{"formula": "LiNiPO4", "sg": "Pnma", "xc": "MS2", "spin moment per Ni atom [Bohr magnetons]": 1.66, "observed": "ordered moment 2.2 μB (olivine, for Ni)"}
{"formula": "ilmenite NiTiO3", "sg": "R-3", "xc": "B3LYP", "spin moment per Ni atom [Bohr magnetons]": 1.68, "observed": "ordered moment 2.25 μB (ilmenite, for Ni)"}
{"formula": "NiSO4·H2O", "sg": "C2/c", "xc": "vdW-DF-cx", "spin moment per Ni atom [Bohr magnetons]": 1.58}
{"formula": "hexagonal Ni₂P", "xc": "optB88-vdW", "spin moment per Ni atom [Bohr magnetons]": 0.00}